First-principles data

According to SG4, La4NP2Sb (space group No. 63) (remark: doubtful: it includes the strain energy of another functional's geometry) has a formation enthalpy of -1.37 eV atom⁻¹.

At the mBEEF level, Co2NiAl (space group No. 119) (remark: doubtful: it includes the strain energy of another functional's geometry) shows a formation enthalpy of -0.36 eV atom⁻¹.

At the r2SCAN level, a (11-20) film of CTa2 (about 8 Å thick, with Cr for the outermost Ta) shows a net magnetic moment μ of 0.61 μB/atom.

According to PBEsol, Ti3Cu4Si2 (space group No. 189) has a mean density of states in a window of roughly ±0.4 eV centred on EF of 0.510 states/eV per atom.

At the EAM (force field) level, CoPt2Cu (space group No. 166) shows an atomic volume of 12.9 Å3/atom.

According to PET-OMat-S+D3(BJ) (machine-learned potential), Ag at the Te position in hexagonal gallium(II) telluride (space group No. 194) (1-in-16 replacement) has a substitutional energy of 2.17 eV.

At the PBEsol level, Nb8MoRh7 (space group No. 69) (near configuration) shows a d_min(Mo–Mo) of 3.014 Å.

At the DD-RSH-CAM level, vanadium at the Sn position in Sr2SnO4 (strontium orthostannate) (space group No. 138) (1-in-4 replacement) shows a calculated HOMO-LUMO gap of 6.122 eV, a net μ_spin per cell of 1 μ_B and a highest spin magnetic moment among all atomic sites of 1.014 μ_B.

According to r2SCAN+SOC, Hf2TaNbGe2 (space group No. 71) has a mean density of states in a window of roughly ±0.4 eV centred on EF of 0.445 states/eV per atom.

According to HSE06, Pb at the In position in TiCu9In2 (space group No. 166) (1-in-8 replacement) (remark: doubtful) has a substitutional energy of 0.66 eV.

According to r2SCAN, Zr3Ru4Ga (space group No. 166) has a mean density of states in a window of roughly ±0.4 eV centred on EF of 0.378 states/eV per atom.

At the r2SCAN level, an AgRu(11-20) slab (space group No. 166) (6.8 Å thick film) shows a specific surface energy of 1.57 J/m^2.

According to r2SCAN+SOC, SnPt2STe3Se2 (space group No. 8) (remark: doubtful: it includes the strain energy of another functional's geometry) has an enthalpy of mixing ΔH_mix from the Cm end members SnPt2SSe5 and SnPt2STe5 of 23.96 meV/atom.

According to r2SCAN-L, a (10-11) film of Mg2LaAs2 (film thickness ~10 Å, plane indexed on the ordered lattice, Bi replacing the outermost As atoms) has a calculated E_gap of 0.00 eV.

According to optPBE-vdW, the (001) surface of orthorhombic LuFeO3 (space group Pnma) (10.1 Å film) (remark: doubtful) has an electron work function of 4.58 eV. In the lab, LuFeO3 (hexagonal, P63cm) shows a work function of 4.6 eV (film, (001) face, UPS).

According to vdW-DF-cx, a neutral Zn vacancy (site 1 of 2) in CdSnZn2O4 (space group Pm) (32-atom cell, from the pure elements) (remark: doubtful: a label or description may not fit the structure that was computed) has a formation energy E_f of 4.17 eV.